Computed values

DFT-r2SCAN run on KAlSeTe (I2_12_12_1, No. 24) finished: lowest zone-center optical phonon frequency (negative if imaginary) = 43.59 cm-1, direction-averaged optical dielectric constant = 4.625, direction-averaged n(0) = 2.151
DFT-PBEsol run on AgCuGa2O4 (P-6m2, No. 187) finished: shear modulus (VRH average) = 54.05 GPa, Young's modulus E in the Hill approximation = 145.9 GPa, elastic modulus C11 = 245.1 GPa, elastic modulus C12 = 88.76 GPa, elastic modulus C13 = 94.39 GPa
DFT-r2SCAN run on CaMgYZn (P4mm, No. 99) finished: resistivity ρ at 300 K = 41 uOhm cm
DFT-PBEsol run on VCu3 (I4/mmm), on the lattice of VNi3 finished: N(E) within ~0.2 eV of EF = 1.019 states/eV per atom, mean Fermi velocity ⟨vF⟩ = 2.054 10⁵ m/s, spin polarisation in the vicinity of the Fermi level = 9.03 %, max. atomic spin moment ms = 0.503 μB
r²SCAN-L run on ScGaAl (P4/nmm, No. 129) (remark: doubtful: it includes the strain energy of another functional's geometry) finished: formation energy from the elements = -0.5 eV/atom
HSE06+D3(BJ) run on Sr2H4SeS3 (Cm, No. 8) finished: formation energy from the elements = -1.1 eV/atom
SevenNet-l3i5 (machine-learned potential) run on HfAgCu (I4mm, No. 107) (remark: without LO-TO splitting) finished: highest-frequency Γ mode without LO–TO splitting = 181 cm-1
DFT-r2SCAN run on ordered Cs0.5K0.5Br0.5I0.5 (R3m, No. 160), uniaxially strained by +2% along [0001] finished: average strain perpendicular to the loading direction = -0.764 %
PBE0 run on Ag2ScGaSe4 (I-4, No. 82) (remark: without LO-TO splitting) finished: highest-frequency Γ mode without LO–TO splitting = 277 cm-1
DFT-HSE06 run on LiTlZrF6 (P312, No. 149), at the lattice parameters of LiTlTiF6 finished: calculated band-gap energy = 6.6 eV
DFT-r2SCAN run on SrAgBi (P6_3/mmc, No. 194) finished: cell volume per atom = 30 Å^3/atom; vs experimental value: volume 29.10 Å³/atom (diffraction)
DFT-r2SCAN run on Sr2Ga2Al2Te5S3 (P1) finished: cell volume per atom = 30 Å^3/atom
DFT-r2SCAN run on ordered CdSe0.5S0.5 (P-4m2, No. 115), 2:2 superlattice (remark: doubtful: the k-mesh, or the interpolation on it, may be too coarse) finished: mean phonon thermal conductivity κph at a temperature of 300 K = 7.854 W m-1 K-1, c-axis κ_lat at 300 K = 7.316 W m-1 K-1, mean κ_lat of the monoisotopic crystal at T = 300 K = 8.038 W m-1 K-1
OFR2 run on Sc3ZrO (Pm-3m, No. 221) finished: cell volume per atom = 18 Å^3/atom
PET-OMAD-S+D3(BJ) (machine-learned potential) run on ordered Mg0.5Hg0.5PbAs1.5P0.5 (P1, No. 1) finished: bulk modulus B = 49 GPa
DFT-HSE06 run on PtPd3Mn4 (I4/mmm), -1.2% uniaxial strain along [100] finished: net magnetic moment μ = 0.0 μB per atom
DFT-r2SCAN run on Cd3Al3Bi3SeS2 (Cm, No. 8), at the lattice parameters of Cd3Ga3Bi3SeS2 (remark: without LO-TO splitting) finished: highest-frequency Γ mode without LO–TO splitting = 394 cm-1
DFT-PBEsol run on ZrFe4Au (F-43m, No. 216) finished: N(E) within ~0.2 eV of EF = 1.041 states/eV per atom, spin polarisation in the vicinity of the Fermi level = -47.43 %, shear modulus (VRH average) = 96.04 GPa, Young's modulus E in the Hill approximation = 244.4 GPa, elastic modulus C11 = 277.7 GPa, elastic modulus C44 = 114.4 GPa
DFT-PBEsol run on TaVC2 (Pmmn, No. 59) finished: lowest zone-center optical phonon frequency (negative if imaginary) = 122.6 cm-1
r²SCAN+rVV10 run on Sr2CdI6 (C2/m, No. 12) finished: cell volume per atom = 42 Å^3/atom
optB88-vdW run on V4GaC2As (P-6m2, No. 187) finished: formation energy from the elements = -0.6 eV/atom
DFT-r2SCAN run on CaHf2Pt2 (I4/mmm, No. 139) finished: cell volume per atom = 23 Å^3/atom
DFT-PBEsol run on CaHfSi2O7 (C2, No. 5) finished: cell volume per atom = 12 Å^3/atom
DFT-HSE06 run on PdAu2InSb (P3m1, No. 156) finished: calculated band-gap energy = 0.0 eV